Computed values

Ti4NbMo3N4 in I4mm by SevenNet-l3i5 (machine-learned potential) => shear modulus (Hill average) 107.7 GPa, Young's modulus (Hill average) 286.3 GPa, highest zone-centre vibration of the computed cell 646.5 cm⁻¹, Poisson's ratio (Hill average) 0.329, longitudinal speed of sound in a polycrystal 7.603 km/s, transverse speed of sound in a polycrystal 3.842 km/s
NaAlSi in P-6m2, no. 187 by r2SCAN => volume 23.9 Å³/atom [experiment: NaAlSi (P4/nmm): volume = 21.03 Å³/atom (diffraction)]
V4CrMn in P4/mmm, no. 123 by LDA => volume 11.8 Å³/atom
K2Li4LaAcAs4 in C2/m, no. 12, biaxially strained by +1% in the (001) plane, cell otherwise fixed by r2SCAN => energy relative to the unstrained cell 1.220 meV/atom, mean in-plane stress, positive in tension 0.752 GPa
GaAlSTeSe in P1, no. 1 by r2SCAN => hole mass (harmonic mean over directions) 0.543 m_e, highest zone-centre vibration of the computed cell 469.4 cm⁻¹, energy of mixing from GaAlSSe2 and GaAlSTe2 in the Cc structure 10.09 meV/atom
TlAgSe in P4/nmm, no. 129 by LDA (VWN) (remark: doubtful: the gap is so narrow that the bands may be inverted) => electron effective mass 0.14 m_e
CaMg3Se4 in Cm, at 2 GPa by LDA => computed band gap 1.79 eV
Ba2AgAuO4 in C2/m by SevenNet-l3i5 (machine-learned potential) (remark: without LO-TO splitting) => highest zone-center phonon 555 cm-1
Sc2HfCu in P4/mmm, no. 123 by HSE06 => computed band gap 0.00 eV
Fr3ScF6 in I4/m, no. 87 by HSE12s => computed smallest direct gap 8.286 eV
Li2GaAlO4 in I-4 by HSE06 => computed band gap 6.02 eV
Ca2Cu2SbAs in P-6m2 by r2SCAN => lowest optical phonon at the zone centre (negative if imaginary) 64.69 cm⁻¹